Simulation summary

orthorhombic SrIr2Al5 in Immm, #71; DFT (r2SCAN); magnetic moment per atom 0.00 μ_B/atom
tetragonal Zn4TeSe2S in I-4, #82; HSE06+D3; E_form -0.76 eV atom⁻¹
(1-10) triclinic Sr2FeIrO6 surface in P-1, #2; DFT (r2SCAN); work function 5.04 eV
tetragonal Lu2CoAl4Ge2 in I4/mmm, #139; DFT (r2SCAN); E_form -0.63 eV atom⁻¹
monoclinic Hf6IrMo11O48 in Cm, #8; r²SCAN+rVV10 (remark: the magnetic order is undecided); largest atomic magnetic moment 0.29 Bohr magnetons; μ0M 0.01 T; ferromagnetic stabilization energy relative to the lowest competing magnetic order 0.0 meV per magnetic atom
monoclinic Ti(CO3)2 in P2_1/c, #14; TASK; calculated Eg^dir − Eg (TASK) 0.05 eV
tetragonal Ni6GeSi in P4/mmm, #123; DFT (r2SCAN); volume 10.7 Å³ per atom
(30-31) hexagonal LaNi3Cu2 surface in P6/mmm, #191, spin-unpolarized; DFT (PBEsol); work function 3.91 eV
ullmannite NiSbS; DFT (r2SCAN); E_form -0.35 eV atom⁻¹
CsMg2P3O10 in Pbcn; DFT (r2SCAN); magnetic moment per atom 0.00 μ_B/atom
(001) orthorhombic Gd2Os surface in Pnma, #62; r²SCAN+rVV10; surface energy per unit area 1.13 J m-2
monoclinic BaCuSiTe3 in Pc, #7; r²SCAN+rVV10; magnetic moment per atom 0.00 μ_B/atom
ScWSi in Pnma, (101) surface; DFT (r2SCAN); Ead of O using r²SCAN -3.31 eV
orthorhombic MgTeO4 in Cmcm, #63; DFT (r2SCAN); volume 13.2 Å³ per atom
Hg3OCl4 in P213; DFT (r2SCAN); E_form -0.71 eV atom⁻¹
Li2CdTiO4 in I-42m; DFT (r2SCAN); volume 11.8 Å³ per atom
Dy12Ge5S28 in P1, (1-10) surface; r²SCAN+rVV10; surface energy per unit area 0.75 J m-2
Y4N3 in R-3m; r²SCAN+D4; volume 17.2 Å³ per atom
rhombohedral BiInO3 in R3c, #161; the study of doping limits (r²SCAN+rVV10, against HSE06's band edges); Fermi-level limit for hole doping, measured upward from the top of the valence band 1.12 eV
orthorhombic Te2SeO7 in Pmn2_1, #31; r²SCAN+D4; mass per unit volume 4.86 g cm⁻³; energy above the convex hull of competing phases 32 meV/atom; vs observed: density 4.85 g/cm³ (X-ray diffraction)
(110) monoclinic Mg4ZnAl3Cr4S16 surface in P2/m, #10; DFT (r2SCAN); surface energy per unit area 0.49 J m-2
LiPdCu in P4mm, (001) surface, sites: 1; RPA, on RPBE's structures (remark: relaxed again to a volume 8% larger than its try's); adsorption energy of OH in the random phase approximation -1.24 eV
YAg8Ga7Te8S8 in P1; HSEsol; calculated bandgap 1.57 eV
breithauptite (NiSb); r²SCAN+rVV10; volume 16.9 Å³ per atom; vs observed: volume 17.28 Å³/atom (diffraction)
(010) orthorhombic CuSe2 surface in Pnnm, #58; DFT (r2SCAN) (remark: on (010), nearest to Se); dissociation barrier of adsorbed CH4 (r2SCAN) 2.65 eV; Ea(CH4(g) dissociative adsorption, r2SCAN) 2.575 eV; r2SCAN TS energy for CH4 dissociation relative to the gas-phase molecule and clean surface 2.58 eV
orthorhombic Cu2MnTe3 in Pmmn, #59; r²SCAN+rVV10; sliding energy barrier 7.85 meV/Å^2; interlayer slip barrier (harder-to-shear interface if there are two) 7.85 meV/Å^2
(001) monoclinic Ti3W surface in P2_1/m, #11; DFT (r2SCAN); work function 3.24 eV
Rb2GeSe3 in C2/m, (11-1) surface; DFT (r2SCAN); ΔE_ads of undissociated CH4 at the r²SCAN level -0.11 eV
triclinic (C4H4N2)(C2I2) in P-1, #2; DD-r²SCANH with spin-orbit coupling; Eg^dir − Eg (DD-r2SCANH) 0.14 eV
orthorhombic La6Co2Ag in Immm, #71; DFT (r2SCAN); volume 28.4 Å³ per atom
Y3ZnSi2 in Pnma; DFT (r2SCAN); calculated bandgap 0.00 eV
monoclinic Ag2In2Se3S in C2, #5, magnesium in an interstitial position (Mg_i); the study of a defect (r²SCAN+rVV10, against HSE06's band edges); defect formation energy E_f (EF at midgap, most favorable chemical potentials) 1.91 eV; energy to form the interstitial from its elemental reservoir at a mid-gap Fermi level -0.99 eV